DFT results

At the PBE level, the Ir-Cu-Al compound IrCuAl3 (space group No. 156) (-2.4% (10-10) biaxial strain) shows a theoretical band gap of 0.0 eV.

At the GFN1-xTB (tight binding) level, B7N6P (space group No. 119) (+0.75% (001) biaxial strain) shows a theoretical band gap of 2.4 eV.

At the vdW-DF-C09 level, ordered Mg0.25Hg0.75 (space group No. 221) shows a theoretical band gap of 0.0 eV.

At the HSE06@PBE level, Y2GeO5 (space group No. 15) shows a theoretical band gap of 5.8 eV.

According to r²SCAN, Al3As2Sb (space group I-4m2) (-1% biaxial strain in the (001) plane) has a theoretical band gap of 1.4 eV.

In experiments on ZrO2 (P21/c), the band gap is 5.5 eV. According to PBE, anatase-type ZrO2 (space group I41/amd) has a theoretical band gap of 3.8 eV.

According to vdW-DF-cx, MoPt2-type VPt2 (space group Immm) has a theoretical band gap of 0.0 eV.

At the r²SCAN level, VW3 (space group Cmmm) (+2.4% biaxial strain in the (010) plane) shows a theoretical band gap of 0.0 eV.

According to RPBE+D3(BJ), Al4AsPSb2 (space group No. 6) (at p = 4.5 GPa) has a theoretical band gap of 0.6 eV.

When unstrained C (graphite, P63/mmc) is measured, the band gap is 0.0 eV (0 K). According to PW91, graphite (C) (space group P63/mmc) (-2.4% biaxial strain in the (0001) plane) has a theoretical band gap of 0.0 eV.

At the PBE0 level, the hafnium nickel silicide HfNiSi (space group No. 216) (-1.5% (001) biaxial strain) shows a theoretical band gap of 1.5 eV.

At the HSE06@PBE level, SnGe2Si2 (space group Cm) shows a theoretical band gap of 0.8 eV.

At the PW91 level, Al2NP (space group No. 156) (in the Ga2NP lattice) shows a theoretical band gap of 0.0 eV.

According to PBE, the rubidium lithium tantalum oxide RbLiTa2O6 (space group No. 160) has a theoretical band gap of 2.6 eV.

According to PBE0, LiNO2 (space group No. 44) has a theoretical band gap of 4.7 eV.

According to HSE06, Zn4S2SeTe (space group No. 156) has a theoretical band gap of 1.3 eV.